DFT results

HSE06 gives baddeleyite-type niobium oxynitride a calculated smallest direct gap of 2.86 eV and a calculated E_gap with SO coupling of 2.74 eV. In experiments on NbON (P21/c), the band gap is 2.1 eV (film).
r2SCAN predicts that Tc3Mo2Ti3 (Immm, no. 71) has a shear modulus of 108 GPa and an elastic modulus of 279 GPa.
r2SCAN predicts that V5Ca3O12 (Ia-3d, no. 230) has a magnetic moment of 0.35 Bohr magnetons per atom.
r²SCAN+rVV10 predicts that BiLaO3 (R3c, no. 161) has a shear modulus of 19 GPa and an elastic modulus of 52 GPa.
r2SCAN gives the (103) face of ordered Ag2Hg0.125Zn0.875SiSe4 (I-4, no. 82) an E_surf of 0.41 J m⁻².
r2SCAN predicts that Be3Nb (R-3m, no. 166) has a magnetic moment of 0.00 Bohr magnetons per atom.
r²SCAN+rVV10 predicts that the (001) face of Ta7S12 (C2/m, no. 12) has an E_surf of 0.21 J m⁻².
HSE06 predicts that CuAu-ordered Ga0.5Al0.5As has a formation energy per atom of -0.53 eV atom⁻¹.